Ag$_2$CuSn intermetallic (P3m1) by LDA → mean atomic volume 16.9 Å3/atom
hcp Al (P63/mmc) by PBEsol → mean atomic volume 16.3 Å3/atom; vs measured: Al (Fm-3m): volume = 16.60 Å³/atom (diffraction)
TiMoS3Se (P3m1), -0.75% biaxial strain in the (0001) plane by rev-vdW-DF2 → mean atomic volume 18.8 Å3/atom
BaSrNb$_2$O$_6$ (barium strontium niobium oxide) (P4/mmm), under an applied pressure of 5 GPa by PBEsol → mean atomic volume 12.9 Å3/atom
Sc$_4$InBP$_6$ (P3m1) by PBEsol → mean atomic volume 21.6 Å3/atom
GeSiP2 (Cm), +1.5% biaxial strain in the (010) plane by PET-OMat-S (machine-learned potential) → mean atomic volume 17.5 Å3/atom
rock-salt strontium monoxide (Fm$\bar{3}$m) by SCAN → mean atomic volume 17.2 Å3/atom; vs measured: volume = 14.99 Å³/atom (diffraction)
MnFe2 (Fmmm), +1.6% biaxial strain in the (010) plane by PBE → mean atomic volume 11.4 Å3/atom